First-principles data

DFT-LDA predicts that CuPt-ordered Ga$_{2}$PAs (space group R3m) has a volume per atom of 21 Å^3/atom. r2SCAN meta-GGA gives rhombohedral MgCdSn$_{2}$O$_{6}$ (space group R3) (at 10 GPa) a calculated band gap E$_{g}$ of 2.7 eV. DFT (PBE) predicts that orthorhombic PbZrO$_{3}$ (space group Amm2) (remark: doubtful: it includes the strain energy of another functional's geometry) has an enthalpy of formation of -2.5 eV atom⁻¹. DFT (PBEsol) predicts that GeSi11C2 (space group R3m) has a length of lattice vector a of 3.631 Å, a lattice parameter c of 63.54 Å, a calculated density of 2.784 g/cm³, an average nearest-neighbour interatomic distance of 2.162 Å, a distance from germanium to the closest atom in its first coordination shell of 2.305 Å and a maximum first-shell bond length around germanium of 2.376 Å. PBEsol+D3(BJ) gives hexagonal InGaSeTe (space group P-6m2) an orientationally averaged effective hole mass (harmonic average) of 0.113 m_e. MACE-MPA-0 (machine-learned potential) predicts that trigonal In$_{2}$AlAs$_{2}$Sb (space group P3m1) (-1.6% biaxial strain in the (0001) plane) has an elastic strain energy of 4.402 meV per atom and a mean in-plane stress (negative in compression) of -1.512 GPa. DFT (PBE) gives EuGe2-type BaSi$_{2}$ (-4.5% biaxial strain in the (0001) plane) a length of lattice vector a of 3.887 Å, a lattice parameter c of 5.530 Å, a calculated density of 4.441 g/cm³, an average nearest-neighbour interatomic distance of 2.670 Å, a distance from silicon to the closest atom in its first coordination shell of 2.366 Å and a maximum first-shell bond length around silicon of 2.366 Å. In experiments on BaSi2 (high-pressure form, EuGe2 type, P-3m1), the density is 4.26 g/cm³. In experiments on unstrained BaSi2 (P-3m1), a = 4.065, c = 5.347 Å (polycrystal, powder XRD). SevenNet-0 (machine-learned potential) gives hexagonal RbLi2CuS2 (space group P-6m2) (remark: without LO-TO splitting) a maximum zone-center phonon frequency (no LO-TO splitting) of 311 1/cm. DFT (PBEsol) predicts that ZrTiH2 (space group Pmmm) has a lowest zone-center optical phonon frequency (negative if imaginary) of 165.4 1/cm. r2SCAN meta-GGA predicts that monoclinic Rb$_{3}$MnO$_{3}$ (space group P2$_{1}$/c) has a net magnetic moment μ of 0.0 μB per atom. DFT (PBE) gives Ba2MoWO8 (space group I-4) an enthalpy of formation of -2.6 eV atom⁻¹. DFT (PBE) predicts that SnGe5 (space group P3m1) has a density of states within about 0.2 eV of the Fermi energy of 0.063 states/eV per atom. HSE06 hybrid DFT gives rhombohedral MgNiTi$_{2}$O$_{6}$ (space group R3) (+2% biaxial strain in the (0001) plane, other dimensions held) a calculated band gap E$_{g}$ of 4.4 eV. DFT (PBEsol) predicts that tetragonal Co$_{2}$Ni (space group I4/mcm) has a net magnetic moment μ of 1.4 μB per atom. PET-OMAD-S (machine-learned potential) predicts that rhombohedral Zr$_{3}$Si$_{3}$N$_{8}$ (space group R3) has an enthalpy of formation of -1.2 eV atom⁻¹. PBE+U predicts that cubic GeHfO$_{4}$ (space group F-43m) (remark: without LO-TO splitting) has a maximum zone-center phonon frequency (no LO-TO splitting) of 989 1/cm. SevenNet-l3i5 (machine-learned potential) predicts that monoclinic InGa$_{2}$AlO$_{6}$ (space group Cm) (-3% uniaxial strain along [100]) has an elastic strain energy of 4.279 meV per atom and a uniaxial normal stress (compression negative) of -3.925 GPa. DFT-LDA predicts that NiTiSb (space group F-43m) (on the lattice of NiMnSb) has a density of states within about 0.2 eV of the Fermi energy of 0.989 states/eV per atom, a mean magnitude of the group velocity on the Fermi surface of 2.669 10⁵ m/s and a largest single-site spin moment (m$_{max}$) of 0.000 μB. DFT (PBE) predicts that tetragonal K$_{2}$TaBiS$_{6}$ (space group P4/mmm) has a density of states within about 0.2 eV of the Fermi energy of 0.508 states/eV per atom. RPBE predicts that BaMgPCl (space group P4/nmm) has a density of states within about 0.2 eV of the Fermi energy of 0.113 states/eV per atom. WC predicts that monoclinic Sc$_{5}$InN$_{6}$ (space group C2/m) (+1% biaxial strain in the (100) plane, other dimensions held) has an elastic strain energy of 3.563 meV per atom and a mean in-plane stress (negative in compression) of 4.870 GPa. DFT (PBEsol) gives hexagonal BaMnO$_{3}$ (space group P6$_{3}$mc) (no spin) a volume per atom of 13 Å^3/atom. Experiment gives BaMnO3 (P63/mmc) a volume of 13.54 Å³/atom (diffraction). PET-OMat-S (machine-learned potential) gives tetragonal In$_{3}$Sn (space group I4/mmm) a lowest zone-center optical phonon frequency (negative if imaginary) of 54.89 1/cm. PBE+D3(BJ) gives Hf3Te4 (space group R-3m) (+1.5% biaxial strain in the (0001) plane) a (0001) out-of-plane strain of -0.616 %.